Computed values

ordered HgS0.25Se0.25Te0.5 (P3m1, trigonal), +1.6% axial strain in the [0001] direction
functional: PBEsol
calculated energy band gap: 0.00 eV

TlI, nanosheet, isotropic in-plane strain of +1.5%
functional: LDA
calculated energy band gap: 2.50 eV

PdNiSi4 (R-3m, rhombohedral), pressurized to 2.5 GPa
functional: PBEsol
calculated energy band gap: 0.00 eV

LaSi2NbO8 (I-4m2), on the lattice of YSi2NbO8
functional: PBEsol
calculated energy band gap: 2.30 eV

Ti2W5 (Fmmm, orthorhombic)
functional: LAK
calculated energy band gap: 0.00 eV

Mn3IrCu2Al6 (P2/m), at 4.5 GPa
functional: LDA
calculated energy band gap: 0.00 eV

Ni3Au (R-3m, rhombohedral)
functional: LDA
calculated energy band gap: 0.00 eV

orthorhombic NaOH, -0.5% axial strain in the [100] direction
functional: HSEsol
calculated energy band gap: 4.42 eV

Ga3P2As (P3m1, trigonal), [1-100], [0001] shear strain component = +5.4%
functional: PBEsol
calculated energy band gap: 0.85 eV

Y2AlBN4 (Cm, monoclinic)
functional: HSE06@PBE
calculated energy band gap: 2.86 eV

InGa2Al3P6 (Pm, monoclinic), (010) biaxial strain, ε∥ = +1.5%, ε⊥ = 0
functional: HSE06@PBE
calculated energy band gap: 2.17 eV

Mn3ZnC (Pm-3m, cubic), spin-restricted
functional: rSCAN
calculated energy band gap: 0.00 eV

Y2Sc4InN7 (R3m, rhombohedral)
functional: LDA
calculated energy band gap: 0.24 eV

Pb5SnO6, nanosheet
functional: HSE06@PBE
calculated energy band gap: 3.13 eV

ordered Ta0.5Nb0.5As0.5P0.5 (Pmm2, orthorhombic), +0.75% biaxial strain parallel to (001)
functional: PBEsol
calculated energy band gap: 0.00 eV

SrSc2SnO6 (R32, rhombohedral), pressurized to 12 GPa
functional: r2SCANh
calculated energy band gap: 2.61 eV

Cs3Bi (Fm-3m)
functional: r2SCAN
calculated energy band gap: 0.80 eV
observed: band gap 0.55 eV (β)

ordered SnS1.25Se0.75 (Cm, monoclinic)
functional: HSE06@PBE
calculated energy band gap: 1.19 eV
observed: SnS1.25Se0.75 (alloy, P-3m1): optical gap 1.71 eV (300 K, piezoreflectance)

BiSbSTe2 (R3m, rhombohedral)
functional: LDA
calculated energy band gap: 0.24 eV

ordered Sr2.5Ca0.5Sn0.5Ge0.5O (Amm2, orthorhombic)
functional: HSE03
calculated energy band gap: 0.00 eV

wurtzite CdTe
functional: BLYP
calculated energy band gap: 0.34 eV
observed: CdTe (P63mc): band gap 1.47 eV (film, UV-Vis absorption)

ordered Si0.5Sn0.5 (F-43m, cubic)
functional: PBEsol0
calculated energy band gap: 1.65 eV

TiSSe, sheet, +1.5% uniaxial strain in its plane, at right angles to a shortest lattice vector
functional: WC
calculated energy band gap: 0.00 eV

Li2NbSbO6 (R3, rhombohedral)
functional: PBE0@PBE
calculated energy band gap: 5.18 eV